Simulation summary

## TiSe₂(0001) [P-3m1]/Co₂FeAl(111) [Fm-3m] interface
r2SCAN+rVV10 results
ideal work of separation (W_sep): 1.72 J/m^2
shortest nearest-neighbour distance across the interface: 2.31 Å
work function difference (TiSe₂ minus Co₂FeAl): 1.39 eV

## Sc₃MgN (210) surface [Pm-3m]
DFT (r2SCAN) results
E_surf: 1.63 J/m^2

## Rb₄Ge₉ [I4mm]
DFT (r2SCAN) results
magnetization M: 0.00 μ_B/atom

## R-3c LaAlO3(10-14) on R-3m RbLaO2(10-14), fit 2
r2SCAN+rVV10 results
ideal work of separation (W_sep): 0.898 J/m^2
shortest nearest-neighbour distance across the interface: 2.30 Å
interfacial dipole energy: 2.07 eV

## Ho3Pt2Al7 [R-3m]
DFT (r2SCAN) results
theoretical density: 8.01 g/cm³
electronic DOS g(EF): 0.41 per eV per atom

## BeGeN₂ [I-42d]
hybrid DFT (HSE06) results
theoretical Eg: 4.45 eV
experiment: BeGeN2 (Pmc21): band gap = 4.9 eV (powder, diffuse reflectance)

## Pd₄Se(001) [P-42₁c]/BaTiF₆(10-10) [R-3m] interface
r2SCAN+rVV10 results
remark: this method failed a lab check: work of separation
ideal work of separation (W_sep): 0.451 J/m^2

## B2 TiCo [Pm-3m]
DFT (r2SCAN) results
modulus of elasticity in shear: 90 GPa
Young's modulus E: 226 GPa
experiment: shear modulus = 54 GPa, Young's modulus = 143 GPa

## Fm-3m SnF3(110) on Pnnm FeSe2(010)
r2SCAN+rVV10 results
ideal work of separation (W_sep): 0.510 J/m^2
shortest nearest-neighbour distance across the interface: 1.88 Å
interfacial dipole energy: 1.86 eV

## Fm-3m NaCl(100) on I-42d AgAlSe2(101)
r2SCAN+rVV10 with HSE06 band edges results
hole barrier from NaCl into AgAlSe₂: -2.16 eV
electron barrier from AgAlSe₂ into NaCl: 2.22 eV

## CuInSe₂(101) [I-42d] covered by Ta₂O₅(100) [C2/c]
r2SCAN+rVV10 with HSE06 band edges results
hole barrier from Ta₂O₅ into CuInSe₂: -3.51 eV
electron barrier from CuInSe₂ into Ta₂O₅: 0.438 eV

## MgB₉N(0001) [R-3m] covered by PbI₂(0001) [P6₃mc] [4H polytype]
r2SCAN+rVV10 with HSE06 band edges results
hole barrier from PbI₂ into MgB₉N: -1.08 eV
electron barrier from MgB₉N into PbI₂: -1.23 eV

## ZrS₂(0001) [P-3m1]/C(100) [Fd-3m] interface, fit 4
r2SCAN+rVV10 results
shortest nearest-neighbour distance across the interface: 1.77 Å

## La₂O₂Te(102) [I4/mmm] covered by LiF(100) [Fm-3m]
r2SCAN+rVV10 with HSE06 band edges results
hole barrier from LiF into La₂O₂Te: -5.71 eV
electron barrier from La₂O₂Te into LiF: 3.52 eV

## InGaAs₂(001) covered by Hf
DFT (r2SCAN) results
interface energy: -0.767 J/m^2

## Ni₃C(10-14) [R-3c]/HfSiO₄(101) [I4₁/amd] interface
r2SCAN+rVV10 results
remark: this method failed a lab check: work of separation
ideal work of separation (W_sep): 2.09 J/m^2

## ScVO₄(100) [I4₁/amd]/HfSiO₄(100) [I4₁/amd] interface
r2SCAN+rVV10 results
ideal work of separation (W_sep): 2.07 J/m^2
shortest nearest-neighbour distance across the interface: 2.10 Å
interfacial dipole energy: -0.175 eV

## ThCr2Si2-type LaCo₂Si₂
DFT (r2SCAN) results
cell volume per atom: 16.2 Å^3/atom
experiment: volume = 16.27 Å³/atom (diffraction)

## CsPbBr₃(110) [Pm-3m] covered by MgAl₂O₄(110) [Fd-3m]
r2SCAN+rVV10 with HSE06 band edges results
hole barrier from MgAl₂O₄ into CsPbBr₃: -3.43 eV
electron barrier from CsPbBr₃ into MgAl₂O₄: 2.82 eV

## AuSn(10-10) [P6₃/mmc]/HfZrO₄(110) [P-1] [baddeleyite (110)] interface
r2SCAN+rVV10 results
shortest nearest-neighbour distance across the interface: 2.16 Å
interfacial dipole energy: 0.691 eV

## Cd₂SeTe(110) covered by Y
DFT (r2SCAN) results
interface energy: -2.26 J/m^2

## Fm-3m BaF2(111) on Fm-3m K2PdCl6(111)
r2SCAN+rVV10 with HSE06 band edges results
hole barrier from BaF₂ into K₂PdCl₆: -1.36 eV
electron barrier from K₂PdCl₆ into BaF₂: 5.34 eV

## F-43m CdS(100) on Fd-3m ZnGa2O4(100), fit 2
r2SCAN+rVV10 results
ideal work of separation (W_sep): 2.01 J/m^2
shortest nearest-neighbour distance across the interface: 2.26 Å
interfacial dipole energy: 0.325 eV

## CsF(100) [Fm-3m]/AgAlO₂(10-10) [P6₃/mmc] interface
r2SCAN+rVV10 results
ideal work of separation (W_sep): 0.297 J/m^2
shortest nearest-neighbour distance across the interface: 2.61 Å
interfacial dipole energy: -1.20 eV

## SrTiO₃(110) [Pm-3m]/Ca₃WO₆(010) [P2₁/c] interface
r2SCAN+rVV10 results
ideal work of separation (W_sep): 2.56 J/m^2
shortest nearest-neighbour distance across the interface: 1.85 Å
interfacial dipole energy: 0.272 eV

## PbTiO3/K0.5Na0.5Ta0.5Sb0.5O3 on Ba0.5Pb0.5TiO3(001)
a dielectric-dependent hybrid+SOC results
remark: this method failed a lab check: barrier for electrons
electron barrier from PbTiO₃ into K₀.₅Na₀.₅Ta₀.₅Sb₀.₅O₃: 1.32 eV

## Pd₃S(001) [Cmcm]/ZrO₂(100) [P4₂/nmc] interface
r2SCAN+rVV10 results
remark: this method failed a lab check: work of separation
ideal work of separation (W_sep): 1.56 J/m^2

## Fm-3m Pd(100) on Pm-3m BaZrO3(100)
r2SCAN+rVV10 results
remark: this method failed a lab check: work of separation
ideal work of separation (W_sep): 1.49 J/m^2

## GaAs/ZnSe0.75Te0.25 on In0.3125Ga0.6875As(110)
HSE06+SOC results
remark: this method failed a lab check: barrier for electrons
electron barrier from GaAs into ZnSe₀.₇₅Te₀.₂₅: 0.396 eV

## In0.125Ga0.875As/Al0.5Ga0.5As0.875Sb0.125 on GaAs(001)
HSE06+SOC results
electron barrier from In₀.₁₂₅Ga₀.₈₇₅As into Al₀.₅Ga₀.₅As₀.₈₇₅Sb₀.₁₂₅: 0.477 eV
hole barrier from In₀.₁₂₅Ga₀.₈₇₅As into Al₀.₅Ga₀.₅As₀.₈₇₅Sb₀.₁₂₅: 0.0956 eV
theoretical band gap Eg of In₀.₁₂₅Ga₀.₈₇₅As: 1.09 eV
theoretical band gap Eg of Al₀.₅Ga₀.₅As₀.₈₇₅Sb₀.₁₂₅: 1.66 eV

## SrGd₂O₄(001) [Pnma] covered by SrF₂(111) [Fm-3m]
r2SCAN+rVV10 with HSE06 band edges results
remark: 4f levels left out
hole barrier from SrF₂ into SrGd₂O₄: -3.39 eV
electron barrier from SrGd₂O₄ into SrF₂: 0.596 eV

## NiSi2 [Fm-3m]
DFT (r2SCAN) results
magnetization M: 0.00 μ_B/atom